DFT results

Q: What does PET-OMat-S (machine-learned potential) give for HfSc$_{3}$C$_{2}$S$_{2}$ (P3m1, No. 156) (remark: without LO-TO splitting)?
A: The highest optical phonon frequency at Γ is 543 cm^-1.

Task: estimate the GGA-PBEsol result for a Pd$_{2}$Co$_{3}$Fe$_{5}$(101) slab (P4/mmm, No. 123) (10.8 Å thick).
Answer: electron work function 4.30 eV

Task: estimate the r²SCAN result for NbWMo2Si2Ge6 (Imm2).
Answer: density ρ 8.907 g/cm³, mean NN distance 2.669 angstrom, lattice parameter a 4.678 angstrom, unit-cell edge length b 9.355 angstrom, c lattice constant 8.184 angstrom and average distance between W and its 10 nearest neighbours 2.696 angstrom

Task: estimate the r²SCAN result for neutral antisite Li on the S sublattice (LiS) in lithium sulfate (Cmcm, No. 63) (supercell of 42 atoms).
Answer: net magnetic moment of the simulation cell (spin only) 5 Bohr magnetons and largest atomic spin magnetic moment 1.250 Bohr magnetons

Task: estimate the r2SCAN+D3(BJ) result for Sn2SSe3 (Pmn21).
Answer: V/N 25.5 Å³ per atom

Measurements on MgAl2O4 (Fd-3m) find a formation enthalpy of -2288 kJ/mol (spinel, 298 K).
Task: estimate the RPA@r2SCAN result for normal spinel magnesium aluminate.
Answer: formation energy per atom -3.36 eV atom⁻¹

Task: estimate the GGA-PBEsol result for Ga incorporated on the Si sublattice (GaSi) (site 1 of 2) in Al$_{6}$PtLa$_{2}$Si$_{4}$ (R$\bar{3}$m, No. 166) (on 1 of 16 sublattice sites).
Answer: mean density of states in a window of roughly ±0.4 eV centred on E$_{F}$ 0.291 states/eV per atom

Task: estimate the r2SCAN+rVV10 result for a CoTi(001) slab (Cmcm, No. 63) (7.9 Å thick).
Answer: electron work function 4.47 eV

Q: What does PET-MAD-S 1.6 (machine-learned potential) give for TaScC$_{2}$ (Pmmn, No. 59)?
A: The Voigt–Reuss–Hill shear modulus is 167.0 GPa, the polycrystalline Young's modulus (Hill) is 396.6 GPa and the isotropic Poisson ratio (VRH) is 0.187.

Q: What does r²SCAN give for the (110) surface of Hf2Zr3C2N3 (I4/mmm) (6.9 Å film)?
A: The mean NN distance is 2.236 angstrom, the film thickness (nucleus to nucleus) is 4.674 angstrom and the shortest interatomic distance is 2.176 angstrom.

Q: What does GGA-PBEsol give for CuRh$_{3}$Fe$_{2}$ (P$\bar{3}$m1, No. 164)?
A: The formation energy per atom is 0.02 eV atom⁻¹.

Task: estimate the vdW-DF2 result for Ni incorporated on the Fe sublattice (NiFe) (next to 6 Al and 2 Ga) in ordered FeGa$_{0.25}$Al$_{0.75}$ (Pmmm, No. 47) (on 1 of 16 sublattice sites).
Answer: mean density of states in a window of roughly ±0.4 eV centred on E$_{F}$ 1.070 states/eV per atom, spin polarization near E$_{F}$ -43.61 %, net magnetic moment of the simulation cell (spin only) 7.634 Bohr magnetons and largest atomic spin magnetic moment 0.896 Bohr magnetons

Q: What does r²SCAN give for Pb incorporated on the Sn sublattice (PbSn) (4-fold site) in Sn$_{3}$GaRh$_{4}$La$_{2}$ (C222, No. 21) (on 1 of 9 sublattice sites)?
A: The mean density of states in a window of roughly ±0.4 eV centred on E$_{F}$ is 0.664 states/eV per atom.

Task: estimate the SevenNet-l3i5 (machine-learned potential) result for Bi$_{3}$Rh$_{6}$Te$_{8}$Se (P1, No. 1) (pair arrangement: intermediate) (remark: doubtful).
Answer: pair interaction energy (negative = attractive) 0.052 eV

Q: What does GGA-PBEsol give for a neutral vacant Sr site (VSr) in Bi$_{2}$Pd$_{2}$Sr (P$\bar{1}$, No. 2) (30-site supercell, all Δμ = 0 relative to the elemental phases)?
A: The ΔE$_{f}$ is 3.30 eV.

Q: What does PBEsol+D3 give for AlGaBaS$_{4}$ (P4/nbm, No. 125) (remark: doubtful: it includes the strain energy of another functional's geometry)?
A: The formation energy per atom is -1.43 eV atom⁻¹.

In the lab, BaZnOS (Cmcm) shows a volume of 19.47 Å³/atom (240 K, diffraction).
Task: estimate the r2SCAN+D4 result for barium zinc oxysulfide (Pca2$_{1}$, No. 29).
Answer: V/N 20.8 Å³ per atom

Task: estimate the BEEF-vdW result for a neutral O interstitial (O$_\text{i}$) in Zr$_{6}$HfN$_{7}$ (C2/m, No. 12) (supercell of 28 atoms).
Answer: mean density of states in a window of roughly ±0.4 eV centred on E$_{F}$ 0.289 states/eV per atom

Q: What does vdW-DF-cx give for V2WFe4Ga (Pmmm) (remark: doubtful)?
A: The magnetization M is 0.30 Bohr magnetons per atom.

Task: estimate the HSE result for a (11$\bar{2}$0)-oriented slab of ordered Mg$_{0.25}$Cd$_{0.5}$Hg$_{0.25}$Te (~9 Å thick).
Answer: calculated minimum direct energy gap 2.120 eV

In the lab, InSb (F-43m) shows a band gap of 0.17 eV (298 K).
Q: What does HSE give for indium antimonide-I?
A: The calculated maximum bandgap in the neighbourhood of the Fermi energy is 0.427 eV and the calculated energy of the lowest unoccupied state relative to the highest occupied state is 0.427 eV.

Q: What does rVV10 give for a neutral Li interstitial (Li$_\text{i}$) in Sn$_{4}$VS$_{5}$Se$_{5}$ (P3m1, No. 156) (supercell of 45 atoms)?
A: The largest displacement magnitude among host-lattice atoms is 0.295 angstrom.

Task: estimate the HISS+SOC result for an AuAsO$_{3}$(100) slab (C2/m, No. 12) (7.3 Å thick).
Answer: E$_{vac}$ − E$_{CBM}$ 5.03 eV

Q: What does GGA-PBEsol give for a (100)-oriented slab of InIr$_{2}$Ca$_{2}$ (ca. 10 Å thick, in the ordered crystal's own setting)?
A: The electron work function is 3.06 eV.